the titanium tantalum hydride TiTaH4 in I41/amd, #141 was studied in r²SCAN, where its maximum zone-center phonon frequency without the nonanalytic correction equals 1495 cm⁻¹, its lowest optic-mode frequency ω_opt,min equals 127 cm⁻¹ and its H vibrational wavenumber (in phase with its own images) equals 1278 cm⁻¹. Within r2SCAN, of the electrons alone, at long wavelengths, Ca3Ga2Ti3O12 in Ia-3d is found to have a real part of the refractive index of 1.965 and a double refraction of 0.000. Within HSE06, B2 Ra1 S4 in C2/c, #15 is found to have a calculated band gap of 3.68 eV. Within r2SCAN+rVV10, the lanthanum nickel chloride La3NiCl3 in Pm-3m, #221 is found to have a V/N of 28.5 A^3/atom. the strontium bismuth iodide SrBiI in P4/nmm, #129 was studied in PBEsol, where its net magnetization equals 0.00 μB per atom. Within r2SCAN+rVV10, the calcium lead chloride CaPb2Cl6 in P-62m, #189 is found to have a ρ of 5.17 g/cm3, a ΔE vs. competing phases of 16 meV per atom and an atomisation energy per atom of 3.71 eV atom⁻¹. Within r²SCAN, Cs2Cd6As5 in I4/mmm is found to have a formation energy from the elements of -0.37 eV atom⁻¹. Within r2SCAN+rVV10, for one domain at 0 K, the lithium calcium scandium nitride LiCaScN2 in P3m1, #156 is found to have a magnitude of the longitudinal piezoelectric coefficient d33 along c of 2.1 pC/N. Within r²SCAN, PrAcO2Te in Pmmn is found to have a highest principal lattice thermal conductivity (LTC) at 300 K from an r2SCAN phonon BTE calculation of 8.73 W m⁻¹ K⁻¹, a MFP below which phonons contribute 50% of κ_lat at 300 K (r²SCAN, BTE) of 23.4 nm, an average LTC at 300 K excluding isotope scattering, from r2SCAN Boltzmann transport calculations of 5.61 W m⁻¹ K⁻¹ and a τ_4ph⁻¹/τ_tot⁻¹ for heat-carrying modes (r2SCAN-BTE, T = 300 K) of 12 %. GaAl3O6 in R3 (gap: G0W0) was studied in the Bethe-Salpeter equation (on r2SCAN's bands), where its BSE binding energy of the lowest singlet exciton equals 0.493 eV, its energy offset ΔE of the lowest optically bright exciton from the lowest singlet state equals 0.000 meV, its energy difference ΔE between the first non-dark singlet state and the lowest singlet state equals 0.000 meV, its total oscillator strength per unit volume of the lowest-energy bright exciton equals 1.89 per nm³, its f_osc (first bright exciton, optimal polarization) equals 2.8 per nm³ and its E(S1) − E(T1) equals 138.2 meV. Within r²SCAN, the lithium palladium hydride Li2PdH2 in I4/mmm, #139 is found to have a V/N of 9.8 A^3/atom. Within r2SCAN+rVV10, the thallium niobium sulfide Tl2Nb3S6 in R32, #155 is found to have a net magnetization of 0.00 μB per atom. Within DD-r2SCANH with spin-orbit coupling, C4 O4 Rb1 Tl1 in Cm, #8 is found to have a calculated band gap of 4.65 eV. Within r2SCAN+rVV10, demicheleite-(I) (bismuth sulfide iodide) is found to have a formation energy from the elements of -0.45 eV atom⁻¹. In the lab, it shows a formation enthalpy of -120 kJ/mol (at 298 K, by electromotive force measurements). Within r2SCAN+D4, Cl1 Cu1 Hg1 Se1 in Pbam, #55 is found to have an electron DOS mass of 0.34 m_e, a minimum CB to CB+1 separation ΔE_min around the CBM of 0.22 eV, a minimum directional electron effective mass of 0.32 m_e, an electron effective mass in the heaviest direction of 0.44 m_e, an energy separation to the next conduction band at the CBM of 0.30 eV and a density of states effective mass of holes mdh of 1.69 m_e. Within r2SCAN+rVV10, Ca7 N2 Te1 Tl2 in Cmmm, #65 is found to have a ρ of 5.00 g/cm3, a ΔE vs. competing phases of 3 meV per atom, an atomisation energy per atom of 3.70 eV atom⁻¹ and an electronic density of states at the Fermi level N(EF) of 0.11 per eV per atom.